Calculated properties

Within SevenNet-l3i5 (machine-learned potential), NaF$_3$(11$\bar{2}$0) (#166) (7.4 Å thick film) is found to have a surface energy γ of 0.25 J/m^2. Within PBEsol, Ta$_2$NbCo$_9$ (#166) is found to have an average DOS within approximately ±0.4 eV of the Fermi level of 1.102 states/eV per atom, a Voigt–Reuss–Hill shear modulus of 140.0 GPa, a Hill-averaged Young's modulus of 358.6 GPa, an elastic tensor component C$_{11}$ of 469.1 GPa, an elastic tensor component C$_{12}$ of 184.9 GPa and an elastic tensor component C$_{13}$ of 157.6 GPa. A neutral O vacancy in BaSr2AlO (Pmmm) (30-atom cell) was studied in r2SCAN, where its average outward relaxation of the first-neighbor shell around the defect equals 0.139 angstrom and its maximum host-atom displacement Δr$_{max}$ equals 0.172 angstrom. CdInAsS (#160) was studied in r2SCAN, where its unit cell dimension a equals 4.250 angstrom and its lattice constant c equals 20.73 angstrom. Within HSE06, a neutral S-on-Ag antisite in NaAgGa2S4 (I-4) (32-atom cell, from the pure elements) (remark: doubtful: it includes the strain energy of another functional's geometry) is found to have an E$_f$ of 2.31 eV. A neutral vacancy on the Ti sublattice in MgHfTi$_2$C (#123) (30 atoms per supercell) was studied in PBEsol, where its average DOS within approximately ±0.4 eV of the Fermi level equals 0.724 states/eV per atom. Within HISS, clinopyroxene magnesium metagermanate (#15) is found to have a calculated largest energy gap near the Fermi level of 5.921 eV and a calculated E$_{LUMO}$ − E$_{HOMO}$ of 5.921 eV. When MgGeO3 (Pbca) is measured, the optical gap is 5.68 eV (polycrystal, 295 K, diffuse reflectance). A neutral Si-on-Au antisite defect (next to 3 Au) in Ba$_2$Au$_3$Si (#25) (24-atom supercell, elemental reference states) was studied in PET-OMAD-S (machine-learned potential), where its E$_f$ equals 0.00 eV. A (100)-oriented film of Co$_2$PtSi$_2$ (with a thickness of about 13 Å, orientation given in the ordered crystal's own axes) was studied in PBEsol, where its vacuum work function equals 4.94 eV. A (10-10) film of MoPd5 (about 8 Å thick ({11-20} on the underlying hexagonal axes), with Ni for the outermost Pd) was studied in PBEsol (remark: doubtful), where its largest local spin magnetic moment μ$_{spin}$ equals 0.246 μ_B. The (11-20) surface of CsScCdBr6 (P312) (3.5 Å film) was studied in PET-MAD-S 1.6 (machine-learned potential), where its surface energy γ equals 0.15 J/m^2. Ti5W (Cmmm) was studied in PBEsol, where its average DOS within approximately ±0.4 eV of the Fermi level equals 1.508 states/eV per atom.